Simulation summary

Calculations on intermetallic CoPdPt [P-3m1, #164] with DFT (r2SCAN) yield a volume of 14.0 Å^3/atom.
With RPA, on RPBE's structures, we obtain for the (001) surface of Pd2Cd3 [Immm] (sites: 1) (remark: relaxed again to a volume 10% larger than its try's) a RPA adsorption energy of H of 0.48 eV.
With r2SCAN+rVV10, we obtain for K3NaZn12O14 [Pm] an enthalpy of formation of -1.62 eV atom⁻¹.
Calculations on sodium orthotantalate (120) [Pmn21, #31] with DFT (r2SCAN) yield a surface energy σ of 0.43 J/m2.
With DFT (r2SCAN), we obtain for hafnium niobium boride (HfNbB2) [Cmcm, #63] a volume of 12.5 Å^3/atom.
With DFT (r2SCAN), we obtain for C15 LaRh2 [Fd-3m] a volume of 18.6 Å^3/atom. As measured, it has a volume of 18.49 Å³/atom (diffraction).
Calculations on intermetallic PrAu2Ga2 [P4/nmm, #129] with DFT (r2SCAN) yield a G of 36 GPa and an E of 98 GPa.
With DFT (r2SCAN), we obtain for intermetallic NiPt2 (0001) [P-3m1, #164] a vacuum work function of 5.02 eV.
Calculations on NaGeSi2BO8 (001) [P-1, #2] with band alignment in G0W0 (on r2SCAN's bands) yield a G₀W₀ ionization energy (IE) of the lowest-energy facet of 10.48 eV and an EA (G0W0) of 2.31 eV.
With DFT (r2SCAN), we obtain for BaLa2ZnO5 [I4/mcm] an enthalpy of formation of -3.08 eV atom⁻¹.
With r2SCAN+rVV10, we obtain for Ir2TeS3 [Pnma, #62] an enthalpy of formation of -0.43 eV atom⁻¹.
With DFT (r2SCAN), we obtain for Mo20FeSi42 [P2] a density of 6.28 g/cm³.